tetragonal CsBe<sub>4</sub>P<sub>3</sub> (cesium beryllium phosphide) [P4/mmm], -1% uniaxial deformation along [100] by HSE06 -> calculated lowest direct band-gap energy E<sub>dir</sub> 1.527 eV
monoclinic Cu<sub>2</sub>ZnGeSeSTe<sub>2</sub> [Cm], lattice fixed to that of Cu<sub>2</sub>ZnSiSeSTe<sub>2</sub> by HSE06 (remark: doubtful) -> calculated lowest direct band-gap energy E<sub>dir</sub> 0.606 eV
monoclinic Ba<sub>2</sub>CdB<sub>2</sub>O<sub>6</sub> [C2/m] by GW (G0W0@HSE06) -> calculated lowest direct band-gap energy E<sub>dir</sub> 5.871 eV
palmierite-type strontium orthovanadate, +3% (10-10) biaxial strain by r²SCAN-L -> calculated lowest direct band-gap energy E<sub>dir</sub> 3.876 eV [experiment: unstrained Sr3V2O8 (R-3m): optical gap 3.75 eV (powder, diffuse reflectance edge)]
zinc-blende beryllium telluride by N12-SX -> calculated lowest direct band-gap energy E<sub>dir</sub> 4.427 eV [experiment: smallest direct gap 4.1 eV (298 K)]
Ba2SrS3 [P-3m1] by HSE06 -> calculated lowest direct band-gap energy E<sub>dir</sub> 3.435 eV
orthorhombic ordered In<sub>0.5</sub>Al<sub>0.5</sub>P [Pmm2] by B1WC -> calculated lowest direct band-gap energy E<sub>dir</sub> 2.250 eV [experiment: In0.5Al0.5P (zincblende random alloy, F-43m): smallest direct gap 2.6 eV (film, low-temperature optical absorption)]
Na2ThBr6 [P-31m, #162] by LDA -> calculated lowest direct band-gap energy E<sub>dir</sub> 3.970 eV
orthorhombic SrMn<sub>2</sub>NAs [Cmcm], lattice fixed to that of CaMn<sub>2</sub>NAs by r2SCAN -> calculated lowest direct band-gap energy E<sub>dir</sub> 0.646 eV
tetragonal MgHg<sub>2</sub>Te<sub>3</sub> (magnesium mercury telluride) [I-4m2], lattice fixed to that of CdHg<sub>2</sub>Te<sub>3</sub> by HSE06 -> calculated lowest direct band-gap energy E<sub>dir</sub> 0.822 eV
Ge7SSe5Te [R3m] by HISS -> calculated lowest direct band-gap energy E<sub>dir</sub> 0.649 eV
tetragonal ordered CuIn<sub>0.5</sub>Ga<sub>0.5</sub>Se<sub>2</sub> [I-4] by HSE06 -> calculated lowest direct band-gap energy E<sub>dir</sub> 1.076 eV